Crystal  Space group  Functional  Magnetization M [μB per atom]  lab value
double perovskite SFMO  I4/m, #87  r2SCAN+U  0.40  saturation moment per atom 0.38 μB (B-site ordered tetragonal double perovskite, ceramic, 5 K, SQUID magnetometry)
La3Ag2Zn2Si4  Immm  DFT-r2SCAN  0.00  -
Na3Sr2SbO6  C2/m, #12  PBE0  0.00  -
Pb2Pa2O7 (lead protactinium oxide)  Cmmm, #65  DFT-HSE06  0.00  -
AgZn2GaSe2S2  Cm, #8  r2SCAN+rVV10  0.00  -
Ni3Be2Si (nickel beryllium silicide)  P-3m1, #164  DFT-PBEsol  0.00  -
Cu2CdGeSe3S  Cm, #8  r2SCAN+rVV10  0.00  -
Ba8Pt3P (barium platinum phosphide)  R-3m, #166  r2SCAN+rVV10  0.00  -